DFT results

crystal, space group, case, theory, result, measured
In3FeSc3Ge2 (10-10), "P-62m, no. 189", film thickness 6.1 Å, DFT (r2SCAN), theoretical energy gap 0.00 eV, -
α-PbO2-type germanium dioxide, -, "Ru_Ge, 1 out of 8", MGGAC, net magnetic moment of the simulation cell (spin only) 2.001 μ_B; largest atomic spin magnetic moment 1.546 μ_B, -
scheelite-type lutetium orthovanadate (101), -, film thickness 9.0 Å, DFT-PBEsol, valence band maximum below the vacuum level 6.24 eV, -
GeSeTe, C2/m, "sheet, 2 layers", vdW-DF3-opt2, vacuum work function 4.91 eV, -
In3Pd2Sc3 (10-10), "P-62m, no. 189", film thickness 6.4 Å, hybrid DFT (HSE06), theoretical energy gap 0.00 eV, -
Ta10Ga6C, P-31m, "Pb substituting for Ga, 1 in 12", vdW-DF3-opt2, average DOS within approximately ±0.4 eV of the Fermi level 0.443 states/eV per atom, -
SnCr2Ag2S6, "C2/m, no. 12", -, TASK, magnetization M 0.55 μ_B/atom, -
WHfSi2C4, "P3m1, no. 156", -, DFT-PBEsol, spectral reflectance at 589 nm 34.67 %; refractive index at 589 nm 3.060; extinction coefficient κ (λ = 589 nm) 1.501; refractive index at 193 nm 2.581; extinction coefficient κ (λ = 193 nm) 2.361, -
HfZr2Pt3Al3, Amm2, -, hybrid DFT (HSE06), theoretical energy gap 0.00 eV, -
Ca3GeS4, "Pmm2, no. 25", "Te_S (next to 2 Ca and 4 Ge), 1 out of 16", hybrid DFT (HSE06), theoretical maximum bandgap in the neighbourhood of the Fermi energy 1.683 eV; theoretical energy separation between the highest filled and lowest empty states 1.683 eV, -
Ba2OTe, "P4/nmm, no. 129", -, hybrid DFT (HSE06), theoretical maximum bandgap in the neighbourhood of the Fermi energy 2.669 eV; theoretical energy separation between the highest filled and lowest empty states 2.669 eV, "band gap 2.93 eV (single crystal, optical absorption edge)"
GaMnTiC, "P6_3mc, no. 186", -, PBEsol+DMFT, maximum long-time d-shell magnetic moment in the paramagnetic phase 0.592 μ_B; largest instantaneous d-shell magnetic moment 2.024 μ_B; quasiparticle mass enhancement 1.609, -